Calculated properties

crystal, symmetry, system, theory, remark, ΔE_f [eV per atom], observed
ZrWMo4N6, "P3m1, #156", -, PET-MAD-S 1.6 (machine-learned potential), -, -0.62, -
Hf2Si3C4Ge, "R3m, #160", -, rev-vdW-DF2, -, -0.06, -
NiCuAl, "F-43m, #216", -, LDA, -, 0.02, -
GeSi5C6, "P3m1, #156", -, PET-OMAD-S+D3(BJ) (machine-learned potential), -, -0.20, -
CaCu5-type LaCo5, "P6/mmm, #191", -, GGA-PBEsol, -, 0.01, -
CoNiIn, "P3m1, #156", -, LDA, doubtful: it includes the strain energy of another functional's geometry, 0.08, -
CaCrGeO5, "C2/c, #15", -, PBE+U, -, -2.49, -
Ti4Fe2CN, "P-3m1, #164", -, GGA-PBEsol, -, -0.71, -
Li3Ag3I5Br, "P3m1, #156", -, GGA-PBEsol, -, -0.85, -
ordered SnS0.5Se0.5, "R-3m, #166", -, GGA-PBE, -, -0.41, -
Cd4CBr4, "I4/mmm, #139", -, PET-OMat-S (machine-learned potential), -, -0.16, -
RuRhAl, "P3m1, #156", -, MACE-MPA-0 (machine-learned potential), -, -0.33, -
Pt3CoAl4, "R3, #146", -, LDA, doubtful: it includes the strain energy of another functional's geometry, -0.91, -
LiFeNbO4, "Imma, #74", -, vdW-DF-C09, doubtful: it includes the strain energy of another functional's geometry, -2.31, -
In2B3NAs4, R3m, -, GGA-PBEsol, -, 0.17, -
PbGe3, "R3m, #160", -, GGA-PBE, -, 0.17, -
Ge2SnTiO6, "P4/mmm, #123", -, GGA-PBEsol, -, -1.56, -
NaBiS2, "P4/mmm, #123", -, GGA-PBE, -, -0.67, -
Hf2SiN3, "C2/m, #12", -, PET-OMat-S (machine-learned potential), -, -1.05, -
HfO2, I41/amd, -, GGA-PBE, doubtful: it includes the strain energy of another functional's geometry, -3.24, "HfO2 (monoclinic, P21/c): formation enthalpy -1144.7 kJ/mol, or -3.9547 eV/atom (298 K)"
MnZnAl4Te8, "C2, #5", -, MACE-MPA-0 (machine-learned potential), -, -0.44, -
ordered ReS0.5Se1.5, "P-3m1, #164", -, PBE+D3(BJ), -, -0.18, -
ordered Ta0.5Nb0.5N, "P-6m2, #187", ordered P-6m2 structure with 62% unlike-atom pairs, GGA-PBEsol, -, -1.37, -
Ti2PdNiSi4, "Pm, #6", -, AM05, doubtful: it includes the strain energy of another functional's geometry, -0.54, -
SrAl2ZrO6, "R32, #155", -, SevenNet-0 (machine-learned potential), -, -3.02, -
ordered Sn0.5Ge0.5, "Imm2, #44", -, LDA, -, 0.05, -
Cd2SSe, Cm, Cm order with 56% unlike pairs, LDA, -, -0.61, -
ScV5Ge5, "C2/m, #12", -, GGA-PBE, -, -0.42, -
rutile-type ZrO2, -, -, LDA, doubtful: it includes the strain energy of another functional's geometry, -3.75, ZrO2 (P21/c): formation enthalpy -1101 kJ/mol (at 298.15 K)
YGa4N5, "R-3m, #166", -, GGA-PBE, doubtful: it includes the strain energy of another functional's geometry, -0.24, -
TiSi2C2Sn, "P3m1, #156", -, r²SCAN, doubtful: it includes the strain energy of another functional's geometry, 0.44, -
SnPbHf2O6, "Amm2, #38", -, GGA-PBE, -, -2.48, -